First-principles data

Ni$_2$SbAsO$_6$ (Cmcm) was studied in PBE+U, where its volume equals 13 Å³ per atom.
Cd$_5$HgZn$_2$Se$_8$ (P3m1) (+2% [0001] uniaxial strain, lateral dimensions fixed) was studied in SevenNet-l3i5+D3(BJ) (machine-learned potential), where its energy relative to the unstrained cell equals 2.886 meV/atom and its uniaxial stress, positive in tension equals 1.678 GPa.
Experimentally, unstrained MgSiAs2 (I-42d) has a band gap of 1.83 eV. Within HSE06@PBE, MgSiAs$_2$ (magnesium silicon arsenide) (I$\bar{4}$2d) (lattice fixed to that of MgSiP$_2$) is found to have a calculated smallest direct gap of 1.416 eV.
RbAu$_3$Se$_2$ (P$\bar{3}$m1) (under biaxial strain of +2.4% in the (0001) plane) was studied in GW (G₀W₀@PBE), where its calculated band gap equals 1.9 eV.
Ca4AsBiO (I4mm) was studied in PBE, where its lowest optical phonon at the zone centre (negative if imaginary) equals 71.40 cm⁻¹.
An ultrathin sheet of SnSb$_2$Te$_4$ was studied in PBEsol, where its mean distance to the nearest neighbour equals 3.042 Å, its height between the outermost atoms equals 11.02 Å, its lattice constant a equals 4.294 Å and its mean distance from the Sb site to its 6 nearest neighbours equals 3.070 Å.
ordered Hf$_{0.75}$Ti$_{0.25}$N (Cmmm) (under biaxial strain of -2% in the (100) plane) was studied in LDA, where its density of states within about 0.2 eV of the Fermi level equals 0.342 states/eV per atom.
Within PBEsol, Sc$_2$SnO$_5$ (Cmcm) (remark: doubtful) is found to have an electron effective mass of 0.88 electron masses.